When aluminum antimonide (AlSb) (space group F4̄3m, no. 216) is calculated with LAK, the isotropic modulus of rigidity is 33.7 GPa, the tensile modulus (isotropic) is 83.2 GPa, the isotropic Poisson ratio ν is 0.234, the elastic stiffness constant C11 is 84.3 GPa, the elastic stiffness constant C12 is 36.1 GPa and the elastic stiffness constant C13 is 36.1 GPa. In experiments on it, the shear modulus is 31.9 GPa, the Young's modulus is 79.4 GPa (zincblende, isotropic polycrystal average), the Poisson's ratio is 0.26 (polycrystal, 298 K), the C11 is 89.4 GPa (ZnS type, single crystal, adiabatic) and the C12 is 43.41 GPa (single crystal, 298 K).
We ran r2SCAN0 on hexagonal lutetium manganite (space group P6₃cm, no. 185) and found that its magnetization M is 0.27 μB/atom.
When gallium antimonide-I is calculated with OFR2, the ν_TO(Γ) is 226 cm⁻¹. As measured, it has a zone-centre TO phonon of 28.15 meV, or 227 cm⁻¹ (polycrystal, 300 K, infrared reflectivity).
When chalcopyrite CdSnP2 (space group I-42d) is calculated with vdW-DF2, the volume per atom is 28.4 Å3/atom.
When Hg₃Se₂Br₂ (space group C2/m, no. 12) is calculated with r2SCAN, the energy required to separate the solid into free neutral atoms is 1.75 eV per atom.
We ran vdW-DF2 on rock-salt sodium bromide (space group Fm3̄m, no. 225) and found that its compressional wave velocity v_p is 3.50 km s⁻¹, its transverse sound velocity v_t is 2.01 km s⁻¹ and its Debye temperature T_D is 219 K. As measured, it has a longitudinal speed of sound of 3.284 km/s (298 K), a transverse speed of sound of 1.89 km/s (at 298 K) and a Debye temperature of 225 K (measured at about half the Debye temperature).
We ran B3LYP on CsCl-type cesium bromide (space group Pm3̄m, no. 221) (remark: without LO-TO splitting) and found that its maximum zone-center phonon frequency (no LO-TO splitting) is 51 cm⁻¹. Experimentally, CsBr (Pm-3m) has a highest zone-centre phonon of 76.39 cm⁻¹ (measured phonon dispersion).
When rock-salt CaS (space group Fm-3m) is calculated with HSE06, the highest Γ-point phonon frequency including LO-TO splitting is 349 cm⁻¹ and the longitudinal-optical (LO) phonon frequency at the Brillouin zone center is 349 cm⁻¹. In the lab, it shows a zone-centre LO phonon of 342 cm⁻¹.
We ran RPBE on chalcopyrite zinc tin arsenide (space group I4̄2d, no. 122) and found that its isotropic modulus of rigidity is 29.3 GPa, its tensile modulus (isotropic) is 73.0 GPa, its isotropic Poisson ratio ν is 0.245, its elastic stiffness constant C11 is 73.8 GPa, its elastic stiffness constant C12 is 34.5 GPa and its elastic stiffness constant C13 is 34.4 GPa. Measurements on it find a Young's modulus of 97.7 GPa.
When potassium trihydrogen selenite (KH₃Se₂O₆) (space group Pbcn, no. 60) is calculated with vdW-DF2, the volume per atom is 14.1 Å3/atom.
When rutile FeF2 (space group P42/mnm) is calculated with PET-OMATPES (a learned potential that was trained on r2SCAN), at its own relaxed structure and not DFT's, the volume per atom is 12.0 Å3/atom. As measured, it has a volume of 12.17 Å³/atom (diffraction).
We ran LAK on huntite-type gadolinium iron borate (remark: in its own antiferromagnetic order) and found that its magnetization M is 0.00 μB/atom.